With GFN1-xTB (tight binding), we obtain for Ge₃Si₆C (Cm) (-3% uniaxial strain along [001]) a mean atomic volume of 20.2 Å³/atom. With LDA, we obtain for zincblende magnesium selenide (-1.5% biaxial strain in the (001) plane) a mean atomic volume of 25.2 Å³/atom. Measurements on NaBiF6 (R-3) find a volume of 16.36 Å³/atom (diffraction). With PBEsol, we obtain for NaBiF6 (R-3) a mean atomic volume of 16.5 Å³/atom. Calculations on Sn3Ge2CPb2 (R3m) with HSE06 yield a mean atomic volume of 28.8 Å³/atom. Calculations on Ca₄S₃Se (P4/mmm) (at 1.5 GPa) with PBEsol yield a mean atomic volume of 22.5 Å³/atom. With rVV10, we obtain for BeS (beryllium sulfide) (P3̄m1) (-3% biaxial strain in the (0001) plane) a mean atomic volume of 15.1 Å³/atom. With HSE06, we obtain for CrWMo₂Pt₈ (I4/mmm) a mean atomic volume of 14.9 Å³/atom. Calculations on Pb₆SSe₅ (C2/m) (-0.5% biaxial strain in the (100) plane) with HSE06 yield a mean atomic volume of 28.8 Å³/atom.